Simulation summary

We ran PET-OMat-S (machine-learned potential) on Ir<sub>2</sub>GeSi<sub>2</sub> (I4/mmm, #139) and found that its average volume per atom is 16.3 Å^3/atom.
When Fe<sub>2</sub>Pt<sub>3</sub>Pd<sub>3</sub> (P4mm, #99) is calculated with PET-OMat-S (machine-learned potential), the average volume per atom is 14.8 Å^3/atom.
When In<sub>4</sub>Te<sub>3</sub> (R-3m, #166) is calculated with optB88-vdW, the average volume per atom is 32.3 Å^3/atom. Experiment gives In4Te3 (Pnnm) a volume of 31.62 Å³/atom (diffraction).
When Ag<sub>5</sub>InSnSb (Pmm2, #25) ((001) biaxial strain, ε = +3%) is calculated with PBEsol, the average volume per atom is 19.8 Å^3/atom.
When Li<sub>3</sub>Ti<sub>8</sub>O<sub>16</sub> (P-4m2, #115) is calculated with PBEsol, the average volume per atom is 10.8 Å^3/atom.
We ran GFN1-xTB (tight binding) on Sn (P6<sub>3</sub>/mmc, #194) and found that its average volume per atom is 34.5 Å^3/atom. Experiment gives Sn (I41/amd) a volume of 27.06 Å³/atom (298 K, diffraction).
When CaCdTe<sub>2</sub>Se<sub>8</sub> (I-4, #82) (4 GPa) is calculated with PET-OMat-S (machine-learned potential), the average volume per atom is 25.7 Å^3/atom.
We ran PET-OMat-S (machine-learned potential) on cubic EuTiO<sub>3</sub> and found that its average volume per atom is 12.2 Å^3/atom. In the lab, EuTiO3 (Pm-3m) shows a volume of 11.91 Å³/atom (diffraction).
We ran r2SCAN on SiO<sub>2</sub> (P6<sub>2</sub>22, #180) ((10-10) biaxial strain, ε = -1.2%) and found that its average volume per atom is 13.5 Å^3/atom. In experiments on unstrained SiO2 (P6222), the volume is 13.23 Å³/atom (diffraction).
When KCoO2 (I-4) is calculated with PET-OMat-S (machine-learned potential), the average volume per atom is 15.6 Å^3/atom. As measured, KCoO2 (P4/nmm) has a volume of 14.36 Å³/atom (diffraction).
When LaNiBN (P4/nmm) (+1.5% biaxial strain in the (100) plane) is calculated with PET-MAD-S 1.6 (machine-learned potential), the average volume per atom is 13.1 Å^3/atom. In the lab, unstrained LaNiBN (P4/nmm) shows a volume of 13.29 Å³/atom (diffraction).
When Nb<sub>5</sub>P<sub>6</sub> (P6<sub>3</sub>/mcm, #193) is calculated with PBEsol, the average volume per atom is 16.4 Å^3/atom.
When GeSi<sub>5</sub> (Amm2, #38) is calculated with GFN1-xTB (tight binding), the average volume per atom is 22.4 Å^3/atom.
When AuBiAsCl (R3m, #160) is calculated with PBE+D3(BJ), the average volume per atom is 29.1 Å^3/atom.
When 2H-WSe<sub>2</sub> (ε_[1-100] = -0.8%, uniaxial) is calculated with MACE-MPA-0+D3(BJ) (machine-learned potential), the average volume per atom is 20.5 Å^3/atom. As measured, unstrained WSe2 (P63/mmc) has a volume of 20.15 Å³/atom (diffraction).
We ran rigid-ion Morse (force field) on SnGe<sub>2</sub>SiO<sub>8</sub> (Pmmm, #47) (ε_[010] = -2%, uniaxial) and found that its average volume per atom is 9.7 Å^3/atom.
When Pb<sub>2</sub>HfTiO<sub>6</sub> (Fm-3m, #225) is calculated with PBEsol, the average volume per atom is 13.0 Å^3/atom.
When Co<sub>2</sub>Ge (Pnma, #62) is calculated with PET-OMat-S (machine-learned potential), the average volume per atom is 11.6 Å^3/atom.
We ran PBE+D3(BJ) on BiSb<sub>3</sub>Se<sub>3</sub>Te<sub>3</sub> (R3m, #160) (ε_[100] = -0.8%, uniaxial) and found that its average volume per atom is 29.2 Å^3/atom.
We ran r2SCAN on Ta4ZrCN4 (R3m) (at 7.5 GPa) and found that its average volume per atom is 10.8 Å^3/atom.
When ordered Mg<sub>0.5</sub>Zn<sub>0.5</sub>O (C2/m, #12) ((001) biaxial strain, ε = +3%) is calculated with PET-MAD-S 1.6 (machine-learned potential), the average volume per atom is 9.9 Å^3/atom.
When pyrite-type OsS<sub>2</sub> (Pa-3, #205) is calculated with PBEsol, the average volume per atom is 14.7 Å^3/atom. When it is measured, the volume is 14.79 Å³/atom (diffraction).
We ran MACE-MPA-0 (machine-learned potential) on NiCoPt2 (Cmmm) (+1% biaxial strain in the (010) plane) and found that its average volume per atom is 13.6 Å^3/atom.
We ran PBEsol on Ti<sub>2</sub>Ga<sub>2</sub>SnGe (P4mm, #99) and found that its average volume per atom is 17.6 Å^3/atom.
We ran AM05 on Li<sub>2</sub>AuGe (F-43m, #216) and found that its average volume per atom is 14.7 Å^3/atom. When it is measured, the volume is 14.68 Å³/atom (diffraction).
When cubic CaTiO3 (Pm-3m) (at 2.5 GPa) is calculated with PBE, the average volume per atom is 11.6 Å^3/atom. In experiments on CaTiO3 (Pnma) at ambient pressure, the volume is 11.17 Å³/atom (298 K, diffraction).
We ran PBEsol on Ga4AlSb5 (I-4) and found that its average volume per atom is 28.7 Å^3/atom.
When NiPtMn6N2 (P4/mmm, tetragonal) is calculated with PET-OMat-S (machine-learned potential), the average volume per atom is 11.8 Å^3/atom.
We ran PET-OMat-S (machine-learned potential) on PdAu<sub>7</sub> (Fm-3m, #225) and found that its average volume per atom is 17.6 Å^3/atom.
We ran PBE on 19H-SiC (P3m1) (+1% biaxial strain in the (10-10) plane) and found that its average volume per atom is 10.7 Å^3/atom. In the lab, unstrained SiC (P3m1) shows a volume of 10.34 Å³/atom (diffraction).
We ran PET-OMAD-S (machine-learned potential) on Li<sub>2</sub>HfO<sub>3</sub> (C2/m, #12) ((001) biaxial strain, ε = +2%) and found that its average volume per atom is 10.8 Å^3/atom.
We ran PET-OMAD-S (machine-learned potential) on cubic perovskite RbZnF<sub>3</sub> (Pm-3m, #221) and found that its average volume per atom is 13.9 Å^3/atom. Measurements on RbZnF3 (P63/mmc) find a volume of 14.50 Å³/atom (diffraction).